Calculated properties

Within GGA-PBE, an isolated sheet of Ga₃SbTe₆ (remark: doubtful) is found to have an electron affinity χ of 4.57 eV.

Within GGA-PBEsol, a (112̄0)-oriented surface of Ge₂Sn [P3̄m1, no. 164] (4.2 Å film, hydrogen-capped) is found to have an electron affinity χ of 3.32 eV.

Within GGA-PBEsol, a (110)-oriented surface of rocksalt scandium(III) nitride [Fm3̄m, no. 225] (6.3 Å film) is found to have an electron affinity χ of 2.63 eV.

Within r²SCAN+rVV10, a sheet of GePtS2Se2 [P2/m] (1 layer) is found to have an electron affinity χ of 4.94 eV.

Within GGA-PBE, the (11-20) surface of InGaAsSb [P3m1] (8.7 Å film) is found to have an electron affinity χ of 3.96 eV.

Within r2SCAN meta-GGA, a (112̄0)-oriented surface of lanthanum yttriate (LaYO₃) [P3m1, no. 156] (9.5 Å film) is found to have an electron affinity χ of 0.98 eV.

A (112̄0)-oriented surface of IKMgNiO₆ [P312, no. 149] (10.4 Å film) was studied in GGA-PBEsol, where its electron affinity χ equals 5.13 eV.

Within DFT-LDA, an isolated sheet of hexagonal gallium monosulfide (2 layers) is found to have an electron affinity χ of 4.03 eV.

The (11-20) surface of CdHgAsI [R3m] (8.9 Å film) was studied in vdW-DF-cx, where its electron affinity χ equals 3.50 eV.

Within r2SCAN meta-GGA, an isolated sheet of Br₆PbSn [R3, no. 146] (1 layer) (remark: doubtful) is found to have an electron affinity χ of 5.18 eV.

Within GGA-PBEsol, a (112̄0) surface slab of ordered Mg₀.₅Zn₀.₅Se (about 8 Å thick ({110} on the underlying cubic axes), with O for the outermost Se) is found to have an electron affinity χ of 3.72 eV.

Experiment gives GaSe (phase not stated) an electron affinity of 3.35 eV. A (112̄0)-oriented surface of gallium monoselenide (GaSe) [P6₃/mmc, no. 194] (7.7 Å film) was studied in PBE+SOC, where its electron affinity χ equals 4.29 eV.

Within PBE+D3(BJ), a sheet of Sn5S7Se3 [Cm] (2 layers) (remark: doubtful) is found to have an electron affinity χ of 5.29 eV.

Within GGA-PBEsol, the (001) surface of AlSc2N3 [I4/mmm] (6.5 Å film) is found to have an electron affinity χ of 2.15 eV.

When InSe (layered, R3m) is measured, the electron affinity is 4.45 eV (few layers). Within PBE0@PBE, a sheet of epsilon-InSe [P-6m2] (1 layer) is found to have an electron affinity χ of 3.81 eV.

In experiments on the (10-10) surface of ZnO (P63mc), the electron affinity is 4.6 eV (single crystal, (10-10) face, sputtered and annealed, extrapolated to time zero after annealing, ARUPS). A (101̄0)-oriented surface of zincite (zinc monoxide) (11.2 Å film) was studied in PBE+D3+U, where its electron affinity χ equals 4.64 eV.

Within PBE0@PBE, a (010)-oriented surface of diaspore (AlHO₂) (5.7 Å film) is found to have an electron affinity χ of 2.02 eV.

Within DFT-LDA, an isolated sheet of Cl₄N₄SnTiZr₂ [Fmm2, no. 42] (1 layer) is found to have an electron affinity χ of 5.54 eV.

Within GGA-PBEsol, a (110)-oriented surface of cubic strontium difluoride (6.1 Å film) is found to have an electron affinity χ of 0.92 eV.

Within GGA-PBE, an isolated sheet of Ge₂Se₃Sn₂Te (remark: doubtful) is found to have an electron affinity χ of 3.78 eV.

Within GGA-PBEsol, a sheet of NiTiCl6 [R3] (2 layers) is found to have an electron affinity χ of 5.64 eV.

An isolated sheet of tungsten(VI) sulfide (WS₃) [P4/ncc, no. 130] (2 layers) was studied in HSE06 hybrid DFT, where its electron affinity χ equals 4.58 eV.

Within r2SCAN meta-GGA, a (112̄0)-oriented surface of AsGa₂N [P3m1, no. 156] (3.6 Å film) is found to have an electron affinity χ of 3.16 eV.

A (110) film of MgSiN2 (about 10 Å thick (on the ordered crystal's own axes), with Hg for the outermost Mg) was studied in GGA-PBEsol, where its electron affinity χ equals 3.55 eV.

Within GGA-PBE, an isolated sheet of ordered W₀.₅Mo₀.₅O₃ [Pmc2₁, no. 26] (2 layers) (remark: doubtful) is found to have an electron affinity χ of 6.88 eV.

A (112̄0)-oriented surface of ordered In₀.₅Al₀.₅N [P3m1, no. 156] (8.3 Å film) was studied in GGA-PBEsol, where its electron affinity χ equals 4.35 eV.

Within HSE06@PBE, a (100)-oriented surface of ordered Hf₀.₅Zr₀.₅O₂ [I4̄m2, no. 119] (8.0 Å film) is found to have an electron affinity χ of 2.05 eV.

In experiments on In2O3 (Ia-3), the electron affinity is 4.5 eV. The (001) surface of In2O3 [C2/c] (7.9 Å film) was studied in r2SCAN meta-GGA, where its electron affinity χ equals 4.73 eV.

A (112̄0)-oriented surface of PbSb2O6-type calcium metaantimonate [P3̄1m, no. 162] (5.3 Å film) was studied in GGA-PBEsol, where its electron affinity χ equals 5.46 eV.

Within HSE06 hybrid DFT, an isolated sheet of ordered Sb₂Se₁.₅Te₁.₅ (remark: doubtful) is found to have an electron affinity χ of 3.92 eV.

In experiments on SnO (P4/nmm), the electron affinity is 3.8 eV (printed film about 4 nm thick, UPS). An isolated sheet of tin(II) oxide (SnO) [Pmn2₁, no. 31] (2 layers) was studied in optB88-vdW, where its electron affinity χ equals 3.14 eV.

A (001)-oriented surface of ordered Mg₀.₆Zn₀.₄O [Immm, no. 71] (15.1 Å film) was studied in r2SCAN meta-GGA, where its electron affinity χ equals 4.12 eV.